When a (110)-oriented surface of sinoite (disilicon dinitride oxide) (4.7 Å thick layer) is calculated with PBE0@PBE, the VBM depth below vacuum is 8.1 eV. We ran GGA-PBE on monoclinic digallium triselenide and found that its a is 6.810 Å, its unit-cell edge length b is 11.98 Å, its unit cell dimension c is 6.774 Å, its crystallographic density D$_{x}$ is 4.773 g/cm3, its mean NN distance is 2.425 Å and its β (conventional cell) is 108.6 °. When it is measured, a = 6.66 Å (diffraction structure determination, on the paper's own axes). We ran r2SCAN+rVV10 on a 2D form of InGaSe$_{3}$ (space group R3m, rhombohedral) (layer number N = 1) and found that its cleavage energy E$_{cl}$ is 0.3 J m⁻². When a (110)-oriented surface of gallium(III) arsenide (GaAs) (8.0 Å thick layer) is calculated with GGA-PBEsol, the electron affinity (EA) is 4.1 eV. In experiments on it, the electron affinity is 4.07 eV (single crystal, (110) face, photoelectric threshold minus gap). We ran r²SCAN on ordered Ge$_{0.1875}$Si$_{0.8125}$ (space group P1, triclinic) and found that its computed widest band gap in the vicinity of the Fermi level is 0.747 eV and its computed electronic gap between occupied and empty levels is 0.747 eV. When ordered Mg$_{0.8}$Zn$_{0.2}$O (space group C2/m, monoclinic) is calculated with MACE-MPA-0+D3(BJ) (machine-learned potential), the B$_{0}$ is 162 GPa. When In$_{3}$AsP$_{2}$ (space group P4mm, tetragonal) is calculated with r²SCAN, the volume per atom is 22 Å^3/atom. When germanium-site tin (site 2 of 3) in ordered WGe$_{0.75}$Si$_{1.25}$ (space group Amm2, orthorhombic) (sublattice concentration 1/6) is calculated with LDA (remark: doubtful: it includes the strain energy of another functional's geometry), the substitutional energy is 1.1 eV. When PbSn3O8 (space group Cmmm) is calculated with r2SCAN+D3(BJ), the m$_{e}$* is 0.17 m_0. When a (010)-oriented surface of TiPtSi (space group Pnma, orthorhombic) (3.8 Å thick layer) is calculated with CHGNet 0.3.0+D3(BJ) (machine-learned potential), the specific surface energy is 1.6 J m⁻². When a (100)-oriented surface of CoCuAl$_{2}$ (space group Pmn2$_{1}$, orthorhombic) (4.1 Å thick layer) is calculated with LDA (remark: doubtful: it includes the strain energy of another functional's geometry), the specific surface energy is 1.9 J m⁻². When ordered Si$_{0.375}$Ge$_{0.625}$ (space group P$\bar{4}$3m, cubic) is calculated with PBE0, the computed energy band gap is 1.6 eV.